Compound  Space group  Case  Functional  Remark  Result  experiment
InAl₅P₆  C222  -1.5% biaxial strain parallel to (001)  PET-MAD-S 1.6+D3(BJ) (machine-learned potential)  -  energy difference ΔE with respect to the unstrained lattice 3.455 meV atom⁻¹; direction-averaged in-plane stress σip (positive for tension) -1.825 GPa  -
NbCu₃Al  Cmcm  +1.5% strain applied along the [001] axis  DFT (r2SCAN)  -  maximum distance from Nb to its first-shell neighbors 3.179 Å; average Poisson strain -0.615 %  -
SrAl₂ZrO₆  R32  using the BaAl₂ZrO₆ cell parameters  DFT (PBEsol)  -  CBM effective mass 1.10 m_e  -
BaMnP  P4/nmm  -  SevenNet-0 (machine-learned potential)  -  V/N 25 Å³/atom  -
VMo₃  Fm3̄m  under 7.5 GPa pressure  SG4  -  589 nm reflectivity 61.37 %; n(589 nm) 3.951; optical extinction coefficient at a wavelength of 589 nm 4.050; n(193 nm) 0.843; optical extinction coefficient at a wavelength of 193 nm 3.229  -
Ge  C2/m  -  DFT (PBEsol)  -  V/N 25 Å³/atom  Ge (Fd-3m): volume 22.63 Å³/atom (298 K, diffraction)
Mn2FeSi  F-43m  -  RPA@PBEsol  doubtful: it includes the strain energy of another functional's geometry  E_f -0.3 eV atom⁻¹  -
As2OS2  C2/m  -  r2SCAN+D3(BJ)  doubtful  harmonic mean of the directional hole effective masses 0.987 m_e  -